First-principles data

ordered SnPbSTe0.5Se0.5 [Pm] by DFT-LDA => volume per atom 26.7 A^3/atom
LiBC [P-6m2] by PBEsol+D3(BJ) (remark: without LO-TO splitting) => maximum zone-center phonon frequency (no LO-TO splitting) 1211 cm⁻¹ [expt.: LiBC (hexagonal, alternating B-C layers, P63/mmc): highest zone-centre phonon = 1167 cm⁻¹ (single crystal, polarized Raman backscattering)]
ordered In0.25Ga0.75As0.25P0.75 [R3m] by r2SCAN meta-GGA (remark: without LO-TO splitting) => maximum zone-center phonon frequency (no LO-TO splitting) 374 cm⁻¹
HfSn3SSe7 [P3m1] by HSE06+D3(BJ) => CBM effective mass 0.40 m_0
Ba2SbZnN [P4/mmm] by DFT (PBEsol) => modulus of rigidity (Hill average) 26.54 GPa, Hill Young's modulus EH 66.58 GPa, elastic constant C11 91.96 GPa, elastic constant C12 12.80 GPa, elastic constant C13 24.04 GPa, elastic constant C33 103.0 GPa
1T-SnSe2 [P-3m1] by r²SCAN+D3(BJ) => volume per atom 26.3 A^3/atom [expt.: volume = 25.64 Å³/atom (diffraction)]
ZnSeF [C2] by r2SCAN meta-GGA => direction-averaged optical dielectric constant 3.933, mean long-wavelength refractive index 1.983
chalcopyrite MgSiAs2 [I-42d], -3% biaxial strain in the (001) plane by DFT (PBEsol) => lowest optical phonon frequency at Γ (imaginary shown as negative) 64.30 cm⁻¹
ordered In0.5Ga0.5Sb0.75As0.25 [P3m1], ε_biax = -3% in the (0001) plane by r2SCAN meta-GGA => density of states N(E) averaged over approximately EF ± 0.2 eV 0.060 states/eV per atom, strain energy 19.23 meV/atom, half-trace of the in-plane stress tensor (compression negative) -3.537 GPa
Ga5N2As3 [R3m], at 6 GPa by DFT (PBEsol) => calculated band gap 0.00 eV
monoclinic Ga2S3 [Cc] by HSE06 hybrid DFT (remark: doubtful: it includes the strain energy of another functional's geometry) => ΔHf -0.77 eV/atom [expt.: formation enthalpy = -516.3 kJ/mol (298 K)]
VRuCoPt [P-1] by DFT (PBEsol) => calculated band gap 0.00 eV
ordered Ga0.25Al0.75P0.5Sb0.5 [R3m], +3.6% shear, axes [11-20] and [1-100] by r2SCAN meta-GGA => strain energy 4.188 meV/atom, shear stress 1.488 GPa
Ta5VPd4 [Cmmm] by r2SCAN meta-GGA => density of states N(E) averaged over approximately EF ± 0.4 eV 0.736 states/eV per atom, highest zone-center phonon frequency of the computed cell 242.6 cm⁻¹, mixing enthalpy with respect to I4/mmm Ta3Pd2 and I4/mmm V3Pd2 1.031 meV/atom
TiMo3S4Te4 [P3m1] by r²SCAN+D3(BJ) => lowest optical phonon frequency at Γ (imaginary shown as negative) 16.14 cm⁻¹
Pd2ZnAl [P4/mmm] by DFT (PBEsol) => ΔHf -0.75 eV/atom
ordered Zn0.25Cd0.75O [Pm-3m] by DFT (PBEsol) (remark: doubtful: the cell and its end members may not have kept one structure) => mixing enthalpy with respect to Fm-3m ZnO and Fm-3m CdO 70.29 meV/atom
HfZr3I8 [R3m] by HSE06+D3 (remark: without LO-TO splitting) => maximum zone-center phonon frequency (no LO-TO splitting) 236 cm⁻¹
CdPtIn [F-43m] by DFT (PBEsol) => volume per atom 21.3 A^3/atom
Ga6P2As3Sb [P-4m2], ε_biax = +2% in the (001) plane by GFN1-xTB (tight binding) => volume per atom 24.7 A^3/atom
ZrVSi [P4/nmm] by OFR2 => density of states N(E) averaged over approximately EF ± 0.2 eV 0.480 states/eV per atom
Ti3InB [Pm-3m] by HSE06 hybrid DFT (remark: without LO-TO splitting) => maximum zone-center phonon frequency (no LO-TO splitting) 700 cm⁻¹
HfV2Mn3 [P4/mmm] by DFT (PBEsol) => volume per atom 12.6 A^3/atom
RbScTe2 [R-3m] by PET-MAD-S 1.6 (machine-learned potential) => ΔHf -1.50 eV/atom
HfSn2Se6 [R-3], +1.2% uniaxial strain along [11-20] by BEEF-vdW => calculated minimum direct band gap 0.468 eV
LaY4Cd [P4/mmm] by r2SCAN meta-GGA => volume per atom 31.8 A^3/atom
Sr2PtO4 [Cmmm] by DFT (PBEsol) (remark: doubtful) => low-frequency dielectric constant 10.8
Sc2GaP [Cmcm] by optPBE-vdW => volume per atom 19.7 A^3/atom
LuScNb2O8 [Cm] by r2SCAN meta-GGA => volume per atom 14.3 A^3/atom
alpha-quartz GeO2 [P3121], ε_biax = -3% in the (0001) plane by r2SCAN meta-GGA => lattice parameter a 4.839 Å, c-axis lattice parameter 5.754 Å, theoretical density 4.468 g cm⁻³, average nearest-neighbor distance 1.741 Å, distance from oxygen to the closest atom in its first coordination shell 1.741 Å, longest O bond length in the first coordination shell 1.749 Å [expt.: unstrained GeO2 (alpha-quartz type, P3221): a = 4.987, c = 5.652 Å (300 K, diffraction); unstrained GeO2 (hexagonal quartz-like, P3121): density = 4.28 g/cm³]
Na2ScInI4Br2 [P-1] by HSE06 hybrid DFT => calculated band gap 2.74 eV
NiAs-type TiSe [P63/mmc], ε_biax = +2% in the (11-20) plane by vdW-DF3-opt1 => lowest optical phonon frequency at Γ (imaginary shown as negative) 163.6 cm⁻¹